Computed values

CaIn<sub>2</sub> (space group P6<sub>3</sub>/mmc, #194) was studied in r²SCAN, where its volume per atom equals 27.1 Å3/atom.
hexagonal diamond tin (space group P6<sub>3</sub>/mmc, #194) was studied in LDA, where its volume per atom equals 33.8 Å3/atom. Measurements on Sn (I41/amd) find a volume of 27.06 Å³/atom (298 K, diffraction).